Benchmark for LuRu2 (P63/mmc)

Debye temperature: calculated: r2SCAN meta-GGA 261 K | lab: 250 K (calorimetric, T³ term of the low-temperature heat capacity)
Band gap: calculated: r2SCAN meta-GGA 0.00 eV | lab: 0 eV (C14, a metal, no gap)